First-principles data

When macedonite (lead titanate) ((001) in-plane biaxial strain of +1%) is calculated with r²SCAN, the calculated lowest direct bandgap is 2.889 eV.

When ordered Ti0.5Zr0.5S2 (P-3m1) is calculated with PBE0, the calculated lowest direct bandgap is 1.829 eV.

When ordered Sc0.5Al0.5N (C2/m) ((010) in-plane biaxial strain of +0.8%) is calculated with GGA-PBE, the calculated lowest direct bandgap is 1.226 eV.

When Ruddlesden-Popper Ba2ZrO4 (I4/mmm) is calculated with HSE, the calculated lowest direct bandgap is 4.807 eV.

We ran GGA-PBEsol on AlBNP (P3m1) ((0001) in-plane biaxial strain of -1%) and found that its calculated lowest direct bandgap is 1.267 eV.

When SrAl2HfO6 (P4/mmm) is calculated with HSE03, the calculated lowest direct bandgap is 3.976 eV.

Experiment gives H2O (ice, P63/mmc) an optical gap of 7.4 eV (ultraviolet absorption edge). When H2O (water) (P42nm) is calculated with LAK, the calculated lowest direct bandgap is 6.414 eV.

We ran HSE06@PBE on SbGaS3 (R3c) (at 0.5 GPa) and found that its calculated lowest direct bandgap is 1.293 eV.

We ran LDA on ScIn3Ga2N6 (Cm) and found that its calculated lowest direct bandgap is 0.832 eV.

We ran LDA (VWN) on a 2D slab of BiSbSeTe2 and found that its calculated lowest direct bandgap is 1.000 eV.

As measured, unstrained Si3N4 (c (cubic), Fd-3m) has a band gap of 4.8 eV. We ran HSE06@PBE on beta-Si3N4 (P63/m) (+0.5% biaxial strain in the (0001) plane) and found that its calculated lowest direct bandgap is 5.994 eV.

When LuZn3PAs2 (P-6m2) ([0001] axis strained uniaxially by +1%) is calculated with PBE0@PBE, the calculated lowest direct bandgap is 2.389 eV.

When MgHg3S3Se (Pm) is calculated with GGA-PBE (remark: doubtful: the gap is so narrow that the bands may be crossed or inverted), the calculated lowest direct bandgap is 0.048 eV.

Experimentally, SrTiO3 (cubic perovskite, Pm-3m) has a smallest direct gap of 3.77 eV (single crystal, 300 K, spectroscopic ellipsometry). When SrTiO3 (Amm2) is calculated with GGA-PBEsol, the calculated lowest direct bandgap is 2.264 eV.

We ran r2SCAN0 on Pb2ZrTiO6 (PZT 50/50) (I4mm) and found that its calculated lowest direct bandgap is 4.990 eV.

When PbZrO3 (lead zirconate) (P4mm) is calculated with HSE, the calculated lowest direct bandgap is 3.716 eV.